Simulation summary

Calculations on Ta2IrAl3 in P63/mmc with DFT-HSE06 yield a theoretical VBM–CBM gap of 0.00 eV.
With DFT-r2SCAN, we obtain for Hf2TeSe4S2 in C2 (remark: doubtful: it includes the strain energy of another functional's geometry) a ΔHf of -1.08 eV atom⁻¹.
With r2SCAN+SOC, we obtain for Rb2PbBrI3 in Immm a volume per atom of 49.2 A^3/atom.
Calculations on IrAgCu₂ in P4/mmm, No. 123 (external pressure of 2.5 GPa) with DFT-PBEsol yield a volume per atom of 13.2 A^3/atom.
With DFT-HSE06, we obtain for Sc₃AlC in P6₃/mmc, No. 194 a ΔHf of -0.61 eV atom⁻¹.
As measured, unstrained Hf3N4 (I-43d) has a volume of 10.75 Å³/atom (diffraction). With PET-OMat-S (machine-learned potential), we obtain for Hf₃N₄ in C2/m, No. 12 ((001)-plane biaxial strain: -0.75%) a volume per atom of 13.1 A^3/atom.
Calculations on LaCo₂Ga₂B in P4/mmm, No. 123 with DFT-HSE06 yield a transverse sound velocity vt of the polycrystalline aggregate of 3.348 km/s and a Debye temperature ΘD from the average sound velocity of 443.9 K.
With PET-OMat-S (machine-learned potential), we obtain for Fe3PtNi2 in P3m1 a ΔHf of 0.01 eV atom⁻¹.
Calculations on Rh2PtNiAl4 in R-3m with DFT-PBEsol (remark: doubtful: the cell is unstable against strain in DFT) yield a C11 of 307.9 GPa, a C12 of 162.3 GPa, a C13 of 126.2 GPa, a C33 of 345.2 GPa and a C44 of 14.21 GPa.
With DFT-HSE06, we obtain for NiAs-type TiSe ((112̄0)-plane biaxial strain: +2%) a theoretical VBM–CBM gap of 0.00 eV.
With evGW0@r2SCAN, we obtain for RbNaMgO2 in C2/c (+3% biaxial strain in the (001) plane) a theoretical VBM–CBM gap of 5.12 eV.
Calculations on H4PbNCl3 in R3 (at 8 GPa) with GW (G₀W₀@PBE) yield a theoretical VBM–CBM gap of 3.32 eV.
Calculations on In₂Ga₃N₃As₂ in R3m, No. 160 with MACE-MPA-0 (machine-learned potential) yield a Voigt–Reuss–Hill shear modulus of 21.53 GPa, an E_VRH of 59.05 GPa, a C11 of 93.25 GPa, a C12 of 49.28 GPa, a C13 of 75.55 GPa and a C33 of 153.7 GPa.
Calculations on YZnGa in P6₃mc, No. 186 (external pressure of 8 GPa) with MS2 yield an average DOS within approximately ±0.2 eV of the Fermi level of 0.169 states/eV per atom.
With DSH, we obtain for In3GaP3As in Cm (-2.4% biaxial strain in the (001) plane) a theoretical VBM–CBM gap of 1.23 eV.
With DFT-r2SCAN, we obtain for ZrGe in Cmcm, No. 63 ((001) biaxial strain, ε∥ = +3%, ε⊥ = 0) a wavenumber of the lowest-lying optical phonon at the Brillouin zone centre (negative if imaginary) of 88.99 1/cm.
As measured, SO2 (Aea2) at ambient pressure has a volume of 18.45 Å³/atom (143 K, diffraction). With HSE06+D3(BJ), we obtain for SO₂ in P2₁2₁2₁, No. 19 (external pressure of 4 GPa) a volume per atom of 14.1 A^3/atom.
With r2SCAN+SOC, we obtain for FrLiZnTeSe in C222₁, No. 20 a volume per atom of 29.8 A^3/atom.
With DFT-r2SCAN, we obtain for Zr₄Ta₄SiGe₃ in Amm2, No. 38 an average bond length from Si to its 9 closest atoms of 2.781 Å.
Calculations on SnGe₃Si₆ in R3m, No. 160 ((0001)-plane biaxial strain: -1.2%) with r2SCAN+SOC (remark: doubtful: the gap is so narrow that the bands may be crossed or inverted) yield a theoretical minimum direct band gap of 0.462 eV.
In experiments on ZnSe (F-43m) at ambient pressure, the longitudinal speed of sound is 4.58 km/s and the transverse speed of sound is 2.46 km/s. In experiments on ZnSe (sphalerite, F-43m) at ambient pressure, the Poisson's ratio is 0.28 (CVD material) and the Debye temperature is 278 K (0 K). Calculations on wurtzite ZnSe in P6₃mc, No. 186 (external pressure of 1 GPa) with DFT-PBEsol yield a C33 of 129.8 GPa, a C44 of 23.34 GPa, a Poisson's ratio (Voigt–Reuss–Hill average) of 0.322, an isotropic aggregate VP of 4.447 km/s, a transverse sound velocity vt of the polycrystalline aggregate of 2.277 km/s and a Debye temperature ΘD from the average sound velocity of 270.6 K.
Calculations on hexagonal Mn3Ge in P63/mmc (+2.4% biaxial strain in the (0001) plane) with PBEsol+DMFT yield a maximum dynamically screened moment of a d shell in the paramagnetic state of 3.299 Bohr magnetons and an instantaneous d-shell moment (maximum over sites) of 3.517 Bohr magnetons.
With PET-OMat-S (machine-learned potential), we obtain for Hf₂Sn in Cmmm, No. 65 ((100)-plane biaxial strain: -1%) an E(ε) − E(0) of 1.254 meV atom⁻¹ and a mean in-plane stress (negative in compression) of -0.864 GPa.
With DFT-r2SCAN, we obtain for Pd₇Zn in Fm3̄m, No. 225 a ρ of 11.43 g/cm³, an avg. NN distance rNN of 2.750 Å, a lattice parameter a of 7.779 Å and an average distance from the Pd site to its 12 nearest neighbors of 2.750 Å.
With DFT-HSE06, we obtain for HfAuCu4 in F-43m (+2% biaxial strain in the (001) plane) a volume per atom of 14.3 A^3/atom.
Calculations on Na₂Cu₂ZrTe₄ in C2/m, No. 12 with DFT-PBEsol yield a ΔHf of -0.63 eV atom⁻¹.
With MACE-MPA-0 (machine-learned potential), we obtain for CdAl₄P₄Te in R3m, No. 160 a C44 of 18.80 GPa, a Poisson's ratio (Voigt–Reuss–Hill average) of 0.345, an isotropic aggregate VP of 5.838 km/s, a transverse sound velocity vt of the polycrystalline aggregate of 2.840 km/s and a Debye temperature ΘD from the average sound velocity of 333.9 K.
Calculations on YIrP₂ in I4̄m2, No. 119 with optB88-vdW yield a wavenumber of the lowest-lying optical phonon at the Brillouin zone centre (negative if imaginary) of 110.9 1/cm.
With DFT-HSE06, we obtain for HfTa₂C₃ in Immm, No. 71 a wavenumber of the lowest-lying optical phonon at the Brillouin zone centre (negative if imaginary) of 127.1 1/cm.
When unstrained ScB2 (P6/mmm) is measured, the volume is 10.08 Å³/atom (diffraction). With rVV10, we obtain for AlB2-type ScB2 in P6/mmm (+1.5% uniaxial strain along [0001]) a volume per atom of 10.2 A^3/atom.
With DFT-PBEsol, we obtain for ZrTa₂B in C2/m, No. 12 an average DOS within approximately ±0.4 eV of the Fermi level of 0.715 states/eV per atom and an ω_max(Γ) of the simulation cell of 710.2 1/cm.
Calculations on YCuOS in R3̄m, No. 166 with DFT-r2SCAN yield a hole effective mass mh* harmonically averaged over directions of 0.855 m0.